Computed values

Crystal	Space group	System	observed	Method	Result
SnSSe	P3m1	in the ZrSSe lattice	-	PET-OMAD-S+D3(BJ) (machine-learned potential)	Voigt–Reuss–Hill shear modulus 26.79 GPa; Young's modulus (Voigt–Reuss–Hill average) 68.57 GPa; c11 137.9 GPa; c12 48.42 GPa; c13 27.04 GPa; c33 51.18 GPa
Pd2AuAg intermetallic	C2/m	-	-	EAM (force field)	Voigt–Reuss–Hill shear modulus 38.94 GPa; Young's modulus (Voigt–Reuss–Hill average) 108.2 GPa; Poisson's ratio (Voigt–Reuss–Hill average) 0.390; polycrystalline longitudinal sound velocity 3.970 km/s; polycrystalline transverse sound velocity 1.688 km/s; Debye temperature Θ_D from the average sound velocity 226.8 K
Tl2ClBr	Imma	-	-	PET-OMAD-S (machine-learned potential)	Voigt–Reuss–Hill shear modulus 6.63 GPa; Young's modulus (Voigt–Reuss–Hill average) 18.04 GPa; highest Γ-point phonon frequency of the simulation cell 128.3 cm⁻¹; energy relative to the R-3m ordering 3.126 meV atom⁻¹
Cd2Zn2S3Se	P3m1	-	-	Stillinger-Weber (force field)	Voigt–Reuss–Hill shear modulus 39.50 GPa; Young's modulus (Voigt–Reuss–Hill average) 99.92 GPa; c11 124.0 GPa; c12 45.23 GPa; c13 41.23 GPa; c33 133.8 GPa
Ga3P2As	P3m1	on the lattice of In3P2As	-	GFN1-xTB (tight binding)	Voigt–Reuss–Hill shear modulus 25.98 GPa; Young's modulus (Voigt–Reuss–Hill average) 59.53 GPa; c11 64.01 GPa; c12 11.50 GPa; c13 8.51 GPa; c33 66.92 GPa
Hf2AlB2 (hafnium aluminum boride)	Cmmm	-	-	SevenNet-l3i5 (machine-learned potential)	Voigt–Reuss–Hill shear modulus 91.34 GPa; Young's modulus (Voigt–Reuss–Hill average) 236.2 GPa; Poisson's ratio (Voigt–Reuss–Hill average) 0.293; polycrystalline longitudinal sound velocity 5.554 km/s; polycrystalline transverse sound velocity 3.005 km/s; Debye temperature Θ_D from the average sound velocity 421.2 K
delafossite silver aluminate	R-3m	-	-	SevenNet-0 (machine-learned potential)	Voigt–Reuss–Hill shear modulus 51.24 GPa; Young's modulus (Voigt–Reuss–Hill average) 137.8 GPa; c11 263.6 GPa; c12 83.06 GPa; c13 63.26 GPa; c33 399.9 GPa
gallium nitride	-	in the AlN lattice	unstrained GaN (P63mc): Young's modulus = 295 GPa (nanoindentation), C12 = 145 GPa (single crystal, 300 K); unstrained GaN (wurtzite, P63mc): shear modulus = 121 GPa (single crystal, indentation), C11 = 390 GPa (single crystal, bulk), C13 = 103.7 GPa (0 K, antenna-transmission acoustic resonance), C33 = 398 GPa (single crystal, bulk)	MACE-MPA-0 (machine-learned potential)	Voigt–Reuss–Hill shear modulus 93.52 GPa; Young's modulus (Voigt–Reuss–Hill average) 246.6 GPa; c11 381.2 GPa; c12 188.8 GPa; c13 135.6 GPa; c33 359.2 GPa
2H-SiGe	-	-	-	GFN1-xTB (tight binding)	Voigt–Reuss–Hill shear modulus 37.49 GPa; Young's modulus (Voigt–Reuss–Hill average) 96.56 GPa; ΔE (vs. P-6m2 phase) 13.42 meV atom⁻¹; Poisson's ratio (Voigt–Reuss–Hill average) 0.288; empirically predicted hardness H_V 5.661 GPa
YLuO3 (yttrium lutetium oxide)	P-3m1	-	-	MACE-MPA-0 (machine-learned potential)	Voigt–Reuss–Hill shear modulus 53.36 GPa; Young's modulus (Voigt–Reuss–Hill average) 143.8 GPa; c11 265.1 GPa; c12 147.5 GPa; c13 107.5 GPa; c33 192.3 GPa
sodium lanthanum titanate	P4/mmm	-	-	GGA-PBE	Voigt–Reuss–Hill shear modulus 92.39 GPa; Young's modulus (Voigt–Reuss–Hill average) 236.2 GPa; c11 317.1 GPa; c12 87.45 GPa; c13 119.8 GPa
ZrTiVN3 (zirconium titanium vanadium nitride)	P-3m1	ordered, space group P-3m1, 33% unlike pairs	-	PET-OMAD-S (machine-learned potential)	Voigt–Reuss–Hill shear modulus 129.6 GPa; Young's modulus (Voigt–Reuss–Hill average) 333.8 GPa; highest Γ-point phonon frequency of the simulation cell 608.2 cm⁻¹; energy relative to the P3m1 ordering 1.887 meV atom⁻¹; Poisson's ratio (Voigt–Reuss–Hill average) 0.288; polycrystalline longitudinal sound velocity 8.154 km/s
sodium bromide	P6_3/mmc	wurtzite input cell	NaBr (Fm-3m): shear modulus = 11.6 GPa, Young's modulus = 29 GPa, Poisson's ratio = 0.25 (polycrystal, 298 K)	PET-MAD-S 1.6 (machine-learned potential)	Voigt–Reuss–Hill shear modulus 4.56 GPa; Young's modulus (Voigt–Reuss–Hill average) 12.55 GPa; energy relative to the CsCl-type phase -91.83 meV atom⁻¹; Poisson's ratio (Voigt–Reuss–Hill average) 0.377
hcp cobalt	-	-	shear modulus = 75 GPa, Young's modulus = 203 GPa (α, hcp), C11 = 307 GPa (hcp, 298 K), C12 = 165.1 GPa (hexagonal, single crystal, 298 K), C13 = 103 GPa (hcp), C33 = 358 GPa (hexagonal, single crystal, 298 K, adiabatic)	MACE-MPA-0 (machine-learned potential)	Voigt–Reuss–Hill shear modulus 92.78 GPa; Young's modulus (Voigt–Reuss–Hill average) 241.3 GPa; c11 330.5 GPa; c12 152.9 GPa; c13 110.9 GPa; c33 401.0 GPa
Cd2HgTe3 (cadmium mercury telluride)	P3m1	-	-	GGA-PBE	Voigt–Reuss–Hill shear modulus 11.79 GPa; Young's modulus (Voigt–Reuss–Hill average) 31.75 GPa; c11 53.59 GPa; c12 28.58 GPa; c13 22.14 GPa; c33 58.21 GPa
TiMoRu2 intermetallic	P4/mmm	-	-	PET-MAD-S 1.6 (machine-learned potential)	Voigt–Reuss–Hill shear modulus 72.31 GPa; Young's modulus (Voigt–Reuss–Hill average) 192.9 GPa; c11 306.9 GPa; c12 94.51 GPa; c13 163.7 GPa; c33 288.7 GPa